Simulation summary

Crystal & Symmetry & System & Method & Remark & Result & experiment \\
\hline
Ba2AuN & Cmcm & ε_biax = +2% in the (001) plane & r²SCAN & - & lattice constant a 3.951 Å; lattice constant b 20.39 Å; lattice constant c 5.555 Å; density 7.208 g/cm³; mean distance to the nearest neighbour 2.874 Å; shortest distance from N to its first shell of neighbours 2.743 Å & - \\
Pd9CuSn2 & P4/mmm & -2% uniaxial strain along [110] & r²SCAN & - & lattice constant a 3.947 Å; lattice constant c 11.88 Å; density 11.30 g/cm³; mean distance to the nearest neighbour 2.745 Å; shortest distance from Sn to its first shell of neighbours 2.765 Å; longest distance from Sn to its first shell of neighbours 2.858 Å & - \\
C10H8N2 & P21/c & +1% uniaxial strain along [001] & HSE06+D3 & - & lattice constant a 3.952 Å; lattice constant b 9.186 Å; lattice constant c 11.62 Å; density 1.230 g/cm³; mean distance to the nearest neighbour 1.163 Å; shortest distance from N to its first shell of neighbours 1.169 Å & C10H8N2 (P21/c): a = 3.975, b = 9.263, c = 11.591 Å (100 K, diffraction, on the paper's own axes) \\
TaSe5 & Cmcm & ε_biax = -0.5% in the (100) plane & r²SCAN+D3(BJ) & - & lattice constant a 3.524 Å; lattice constant b 13.38 Å; lattice constant c 12.48 Å; density 6.500 g/cm³; mean distance to the nearest neighbour 2.521 Å; shortest distance from Ta to its first shell of neighbours 2.606 Å & - \\
CuCrTe2 & R-3m & external pressure of 2 GPa & PBEsol & - & lattice constant a 3.866 Å; lattice constant c 23.10 Å; density 6.179 g/cm³; mean distance to the nearest neighbour 2.467 Å; shortest distance from Cu to its first shell of neighbours 2.403 Å; longest distance from Cu to its first shell of neighbours 2.403 Å & - \\
ZnGa2GeO6 & P-3m1 & - & rev-vdW-DF2 & - & lattice constant a 3.054 Å; lattice constant c 14.03 Å; density 5.472 g/cm³; mean distance to the nearest neighbour 1.903 Å & - \\
UCoGa & P-62m & ε_biax = +1.6% in the (0001) plane & PBEsol & - & lattice constant a 6.535 Å; lattice constant c 3.892 Å; density 12.69 g/cm³; mean distance to the nearest neighbour 2.591 Å; shortest distance from U to its first shell of neighbours 2.755 Å; longest distance from U to its first shell of neighbours 3.379 Å & unstrained UCoGa (Fe2P type, P-62m): a = 6.692 Å (298 K); unstrained UCoGa (P-62m): density = 11.96 g/cm³ (300 K) \\
Zr4HfTaMo2C8 & C2/m & ε_biax = -2% in the (001) plane & r²SCAN & - & lattice constant a 10.97 Å; lattice constant b 6.326 Å; lattice constant c 6.483 Å; density 9.053 g/cm³; mean distance to the nearest neighbour 2.240 Å; shortest distance from Zr to its first shell of neighbours 2.281 Å & - \\
Ba2LaSbO6 & R-3 & ε_biax = -1% in the (0001) plane & PBEsol & - & lattice constant a 6.053 Å; lattice constant c 14.90 Å; density 6.653 g/cm³; mean distance to the nearest neighbour 2.177 Å; shortest distance from O to its first shell of neighbours 2.002 Å; longest distance from O to its first shell of neighbours 2.002 Å & - \\
C6H10S2 & P2_1/c & ε_biax = +0.75% in the (001) plane & HSE06+D3 & - & lattice constant a 5.294 Å; lattice constant b 13.95 Å; lattice constant c 11.44 Å; density 1.237 g/cm³; mean distance to the nearest neighbour 1.169 Å; shortest distance from C to its first shell of neighbours 1.082 Å & - \\
MgPbSSe & R3m & - & PBEsol & - & lattice constant a 3.984 Å; lattice constant c 19.99 Å; density 6.210 g/cm³; mean distance to the nearest neighbour 2.760 Å & - \\
BaAl2ZrO6 & R32 & - & r²SCAN & - & lattice constant a 5.344 Å; lattice constant c 13.14 Å; density 5.804 g/cm³; mean distance to the nearest neighbour 1.995 Å; shortest distance from Al to its first shell of neighbours 1.866 Å; longest distance from Al to its first shell of neighbours 2.017 Å & - \\
LaMnSi & P4/nmm & - & PBEsol & - & lattice constant a 3.987 Å; lattice constant c 7.452 Å; density 6.223 g/cm³; mean distance to the nearest neighbour 2.599 Å & a = 4.181 Å \\
cyclohexaselenium (Se) & - & external pressure of 3 GPa & HSE06+D3 & doubtful: two programs disagree under rev-vdW-DF2 & lattice constant a 10.94 Å; mean distance to the nearest neighbour 2.348 Å; shortest distance from Se to its first shell of neighbours 2.348 Å; longest distance from Se to its first shell of neighbours 2.348 Å & Se (rhombohedral Se6 (cyclohexaselenium), R-3) at ambient pressure: a = 11.362, c = 4.429 Å (293 K, X-ray diffraction) \\
Ca2MnO3 & Immm & - & PBEsol & - & lattice constant a 3.272 Å; lattice constant b 4.684 Å; lattice constant c 9.789 Å; density 4.053 g/cm³; mean distance to the nearest neighbour 2.271 Å & - \\
Pt7Ni & Fm-3m & -3% uniaxial strain along [111] & PBEsol & - & lattice constant a 7.735 Å; density 20.46 g/cm³; mean distance to the nearest neighbour 2.697 Å; shortest distance from Pt to its first shell of neighbours 2.697 Å; longest distance from Pt to its first shell of neighbours 2.772 Å; mean transverse strain 1.131 % & - \\
SnCd2S2Se & I4mm & ε_biax = +1.5% in the (110) plane & r²SCAN & - & lattice constant a 4.020 Å; lattice constant c 17.16 Å; density 5.829 g/cm³; mean distance to the nearest neighbour 2.753 Å; shortest distance from Sn to its first shell of neighbours 2.718 Å; longest distance from Sn to its first shell of neighbours 3.118 Å & - \\
InGaAsSb & P4/mmm & external pressure of 1.5 GPa & r²SCAN & - & lattice constant a 3.997 Å; lattice constant c 5.791 Å; density 6.842 g/cm³; mean distance to the nearest neighbour 2.826 Å; shortest distance from In to its first shell of neighbours 2.826 Å; longest distance from In to its first shell of neighbours 2.895 Å & - \\
Co4Pd3 & C2/m & ferromagnetic & PBEsol & - & lattice constant a 11.01 Å; lattice constant b 2.624 Å; lattice constant c 6.358 Å; density 10.63 g/cm³; mean distance to the nearest neighbour 2.458 Å; β of the conventional cell 109.3 ° & - \\
Sr2CaMgCl8 & Immm & - & HSE06 & - & lattice constant a 8.389 Å; lattice constant b 9.176 Å; lattice constant c 9.162 Å; density 2.464 g/cm³; mean distance to the nearest neighbour 2.637 Å & - \\
B7P3As2Sb2 & R3m & - & r²SCAN & - & lattice constant a 3.412 Å; lattice constant c 58.58 Å; density 4.741 g/cm³; mean distance to the nearest neighbour 2.037 Å & - \\
ordered ZrSe1.2Te0.8 & P-3m1 & ε_biax = +0.5% in the (0001) plane & r²SCAN+rVV10 & - & lattice constant a 3.878 Å; lattice constant c 32.12 Å; density 5.718 g/cm³; mean distance to the nearest neighbour 2.765 Å; shortest distance from Se to its first shell of neighbours 2.681 Å; longest distance from Se to its first shell of neighbours 2.713 Å & - \\
tetrataenite (FeNi) & - & external pressure of 2 GPa & PBEsol & - & lattice constant a 2.457 Å; lattice constant c 3.526 Å; density 8.934 g/cm³; mean distance to the nearest neighbour 2.457 Å; shortest distance from Fe to its first shell of neighbours 2.457 Å; longest distance from Fe to its first shell of neighbours 2.475 Å & FeNi (tetrataenite, P4/mmm) at ambient pressure: density = 8.275 g/cm³ (calculated from cell); FeNi (tetrataenite, tetraauricupride type, P4/mmm) at ambient pressure: a = 2.533, c = 3.582 Å (primitive tetragonal cell, Z=1) \\
ordered Mg0.8Zn0.2S & R3m & +0.75% strain applied along the [11-20] axis & HSE06 & - & lattice constant a 3.961 Å; lattice constant c 48.58 Å; density 2.424 g/cm³; mean distance to the nearest neighbour 2.416 Å; shortest distance from S to its first shell of neighbours 2.349 Å; longest distance from S to its first shell of neighbours 2.452 Å & - \\
Pb3Hg2S4Te & R3m & - & r²SCAN & - & lattice constant a 4.189 Å; lattice constant c 50.87 Å; density 8.238 g/cm³; mean distance to the nearest neighbour 2.911 Å; shortest distance from Hg to its first shell of neighbours 2.813 Å; longest distance from Hg to its first shell of neighbours 2.998 Å & - \\
Sn3Zn2Te5 & R-3m & at 2 GPa & r²SCAN & - & lattice constant a 4.252 Å; lattice constant c 52.60 Å; density 6.805 g/cm³; mean distance to the nearest neighbour 2.999 Å; shortest distance from Te to its first shell of neighbours 2.899 Å; longest distance from Te to its first shell of neighbours 3.105 Å & - \\
C16H22O8 & P-1 & external pressure of 3 GPa & r²SCAN+D3(BJ) & - & lattice constant a 6.222 Å; lattice constant b 7.245 Å; lattice constant c 8.752 Å; density 1.579 g/cm³; mean distance to the nearest neighbour 1.140 Å; shortest distance from O to its first shell of neighbours 1.210 Å & C16H22O8 (P-1): a = 7.752, b = 9.354, c = 6.814 Å (293 K, X-ray diffraction, on the paper's own axes) \\
Fe5Co2Ni & R3m & - & r²SCAN & - & lattice constant a 4.013 Å; lattice constant c 19.71 Å; density 8.259 g/cm³; mean distance to the nearest neighbour 2.439 Å; shortest distance from Ni to its first shell of neighbours 2.463 Å; longest distance from Ni to its first shell of neighbours 2.497 Å & - \\
LaAu2CdGa2 & P-3m1 & +1.5% strain applied along the [0001] axis & r²SCAN & - & lattice constant a 4.455 Å; lattice constant c 7.427 Å; density 10.21 g/cm³; mean distance to the nearest neighbour 2.761 Å; shortest distance from La to its first shell of neighbours 3.280 Å; longest distance from La to its first shell of neighbours 3.713 Å & - \\
Ba2AgCd4Al3 & P-4m2 & - & r²SCAN & - & lattice constant a 4.846 Å; lattice constant c 11.12 Å; density 5.806 g/cm³; mean distance to the nearest neighbour 2.950 Å & - \\
Nb3Si2 & P4/mbm & external pressure of 5 GPa & r²SCAN & - & lattice constant a 6.679 Å; lattice constant c 3.470 Å; density 7.185 g/cm³; mean distance to the nearest neighbour 2.514 Å; shortest distance from Nb to its first shell of neighbours 2.571 Å; longest distance from Nb to its first shell of neighbours 2.663 Å & - \\
CoIrGe2 & P2_1 & - & r²SCAN & - & lattice constant a 4.783 Å; lattice constant b 4.792 Å; lattice constant c 4.818 Å; density 11.93 g/cm³; mean distance to the nearest neighbour 2.344 Å; β of the conventional cell 90.58 ° & - \\